First-principles data

With DFT-PBE, we obtain for Fe2Co3Au3 (space group Pmmm) a mean density of states in a window of roughly ±0.2 eV centred on EF of 0.844 states/eV per atom, a spin polarisation in the vicinity of the Fermi level of -66.01 % and a maximum atom-resolved spin moment of 3.024 μB.
Calculations on TiFeO3 (space group R3c) with DFT-PBEsol yield a mean density of states in a window of roughly ±0.2 eV centred on EF of 0.503 states/eV per atom.
With DFT-PBEsol, we obtain for In3AlSb3As (space group Pmmm) (+0.8% uniaxial strain along [100]) a mean density of states in a window of roughly ±0.2 eV centred on EF of 0.534 states/eV per atom.
With DFT-PBEsol, we obtain for RuCoSi2 (space group P4/mmm) (+3% biaxial strain in the (001) plane, other dimensions held) a mean density of states in a window of roughly ±0.2 eV centred on EF of 0.488 states/eV per atom, a strain energy of 35.25 meV atom⁻¹ and a mean in-plane stress σ∥ (positive = tensile) of 15.43 GPa.
With PBE+D3, we obtain for Al7BaGeSr (space group P4mm, tetragonal) (+3% equibiaxial strain in (001), other strain components zero) a mean density of states in a window of roughly ±0.2 eV centred on EF of 0.339 states/eV per atom.
With DFT-PBE, we obtain for L12 FePd3 (space group Pm-3m, cubic) (+2.4% equibiaxial strain in (001), other strain components zero) a mean density of states in a window of roughly ±0.2 eV centred on EF of 0.855 states/eV per atom, an avg. Fermi velocity vF of 3.065 10⁵ m/s, a spin polarisation in the vicinity of the Fermi level of -47.28 % and a maximum atom-resolved spin moment of 3.349 μB. Experiment gives unstrained FePd3 (Cu3Au type, Pm-3m) an ordered moment of 2.86 μB (for Fe).
Calculations on Cr3Ge (space group Cmmm) with DFT-PBE yield a mean density of states in a window of roughly ±0.2 eV centred on EF of 0.911 states/eV per atom, an avg. Fermi velocity vF of 3.048 10⁵ m/s and a ΔE (vs. Pm-3m phase) of 51.15 meV atom⁻¹.
Calculations on GeHfNiSi (space group Pmn21, orthorhombic) ((010)-plane biaxial strain: +2.4%) with DFT-PBEsol yield a mean density of states in a window of roughly ±0.2 eV centred on EF of 0.369 states/eV per atom, a strain energy of 11.33 meV atom⁻¹ and a mean in-plane stress σ∥ (positive = tensile) of 4.952 GPa.
Calculations on Mo3Re7 (space group P3m1, trigonal) (external pressure of 2.5 GPa) with DFT-PBEsol yield a mean density of states in a window of roughly ±0.2 eV centred on EF of 0.978 states/eV per atom.
Calculations on C2PbTi4Zn (space group P-6m2, hexagonal) with DFT-PBEsol yield a mean density of states in a window of roughly ±0.2 eV centred on EF of 0.469 states/eV per atom.
Calculations on Cl6CuGaK2 (space group Fm-3m, cubic) with DFT (LDA) (remark: doubtful) yield a mean density of states in a window of roughly ±0.2 eV centred on EF of 0.087 states/eV per atom.
Calculations on copper(II) chloride (space group Fm-3m, cubic) with PBE+D3(BJ) yield a mean density of states in a window of roughly ±0.2 eV centred on EF of 1.578 states/eV per atom, an avg. Fermi velocity vF of 1.684 10⁵ m/s and a ΔE (vs. P4/mmm phase) of 195.2 meV atom⁻¹.
Calculations on a nanosheet of titanium ditelluride with DFT (LDA) yield a mean density of states in a window of roughly ±0.2 eV centred on EF of 0.500 states/eV per atom.
With DFT-r2SCAN, we obtain for rock-salt NbC (space group Fm-3m) a mean density of states in a window of roughly ±0.2 eV centred on EF of 0.352 states/eV per atom and an avg. Fermi velocity vF of 8.441 10⁵ m/s.
Calculations on layered LiMoO2 (space group R-3m, rhombohedral) with DFT-r2SCAN yield a mean density of states in a window of roughly ±0.2 eV centred on EF of 0.240 states/eV per atom and an avg. Fermi velocity vF of 6.967 10⁵ m/s.
Calculations on NiAs-type chromium antimonide (space group P63/mmc, hexagonal) with PBE+rVV10L yield a mean density of states in a window of roughly ±0.2 eV centred on EF of 0.564 states/eV per atom, an avg. Fermi velocity vF of 4.633 10⁵ m/s, a spin polarisation in the vicinity of the Fermi level of 31.86 % and a maximum atom-resolved spin moment of 2.857 μB. Measurements on it find an ordered moment of 2.8 μB (NiAs type, for Cr, neutron diffraction).
Calculations on CaCoNiP2 (space group I-4m2) (+1.2% uniaxial strain along [001]) with DFT-PBE yield a mean density of states in a window of roughly ±0.2 eV centred on EF of 0.693 states/eV per atom, a spin polarisation in the vicinity of the Fermi level of -33.77 % and a maximum atom-resolved spin moment of 0.614 μB.
Calculations on C15b Ni5Zr ((111)-plane biaxial strain: -2.4%) with DFT-PBE yield a mean density of states in a window of roughly ±0.2 eV centred on EF of 1.135 states/eV per atom, a spin polarisation in the vicinity of the Fermi level of -18.43 %, a maximum atom-resolved spin moment of 0.223 μB, a strain energy of 16.46 meV atom⁻¹ and a mean in-plane stress σ∥ (positive = tensile) of -8.898 GPa.
Calculations on CaLaSn6 (space group P4/mmm, tetragonal) ((110)-plane biaxial strain: -1%) with DFT-PBEsol yield a mean density of states in a window of roughly ±0.2 eV centred on EF of 0.459 states/eV per atom, a strain energy of 1.966 meV atom⁻¹ and a mean in-plane stress σ∥ (positive = tensile) of -1.217 GPa.
Calculations on GePd2Si (space group Pmn21, orthorhombic) with DFT (LDA) yield a mean density of states in a window of roughly ±0.2 eV centred on EF of 0.251 states/eV per atom.
With LDA (VWN), we obtain for Ta4C (space group Pm-3m) a mean density of states in a window of roughly ±0.2 eV centred on EF of 0.846 states/eV per atom.
Calculations on bcc nickel with DFT-r2SCAN yield a mean density of states in a window of roughly ±0.2 eV centred on EF of 1.102 states/eV per atom, an avg. Fermi velocity vF of 3.888 10⁵ m/s, a spin polarisation in the vicinity of the Fermi level of -71.67 % and a maximum atom-resolved spin moment of 0.623 μB. In experiments on Ni (Fm-3m), the ordered moment is 0.6 μB (for Ni, reduced to saturation at 0 K).
Calculations on CoMnNiPt (space group Pmmm, orthorhombic) with DFT (LDA) yield a mean density of states in a window of roughly ±0.2 eV centred on EF of 1.267 states/eV per atom, a spin polarisation in the vicinity of the Fermi level of 16.79 % and a maximum atom-resolved spin moment of 3.101 μB.
With PBE+D3(BJ), we obtain for Sr2CuO2Br2 (space group I4/mmm) (+1.5% uniaxial strain along [001]) a mean density of states in a window of roughly ±0.2 eV centred on EF of 0.126 states/eV per atom and a strain energy of 0.054 meV atom⁻¹.
With PW91, we obtain for NbO4Ti (space group I-4m2, tetragonal) a mean density of states in a window of roughly ±0.2 eV centred on EF of 0.588 states/eV per atom, a spin polarisation in the vicinity of the Fermi level of 71.79 % and a maximum atom-resolved spin moment of 0.406 μB.
Calculations on InGa2N2Sb (space group Imm2) with DFT-PBEsol yield a mean density of states in a window of roughly ±0.2 eV centred on EF of 0.174 states/eV per atom.
With WC, we obtain for Co2GeSi (space group P4/mmm) a mean density of states in a window of roughly ±0.2 eV centred on EF of 0.552 states/eV per atom, an avg. Fermi velocity vF of 3.698 10⁵ m/s, a spin polarisation in the vicinity of the Fermi level of -16.51 % and a maximum atom-resolved spin moment of 0.488 μB.
With DFT-PBEsol, we obtain for C4Ti3W (space group R-3m, rhombohedral) ((0001)-plane biaxial strain: -1%) a mean density of states in a window of roughly ±0.2 eV centred on EF of 0.265 states/eV per atom, a strain energy of 3.904 meV atom⁻¹ and a mean in-plane stress σ∥ (positive = tensile) of -6.357 GPa.
Calculations on La2NiZnSb4 (space group P-4m2) (-0.8% biaxial strain in the (110) plane) with DFT-PBE yield a mean density of states in a window of roughly ±0.2 eV centred on EF of 0.360 states/eV per atom, a strain energy of 1.074 meV atom⁻¹ and a mean in-plane stress σ∥ (positive = tensile) of -0.875 GPa.
With DFT-PBE, we obtain for a sheet of VAsCl (on the lattice of VAsBr) a mean density of states in a window of roughly ±0.2 eV centred on EF of 1.059 states/eV per atom, a spin polarisation in the vicinity of the Fermi level of 99.43 % and a maximum atom-resolved spin moment of 1.002 μB.
With r2SCAN+SOC, we obtain for Cd3SSi (space group P3m1, trigonal) (fixed Ca3SiS cell) a mean density of states in a window of roughly ±0.2 eV centred on EF of 0.203 states/eV per atom.
With PBE+D3(BJ), we obtain for TiZrSe2Te2 (space group Pm) (remark: doubtful) a mean density of states in a window of roughly ±0.2 eV centred on EF of 0.316 states/eV per atom.